Calculated properties

r²SCANh run on W17O47 (P2/m) finished: cell volume per atom = 13.3 Å^3/atom; vs lab value: volume 13.41 Å³/atom (diffraction)
DFT-r2SCAN run on Y2HfO5 (Pnma) finished: cell volume per atom = 11.7 Å^3/atom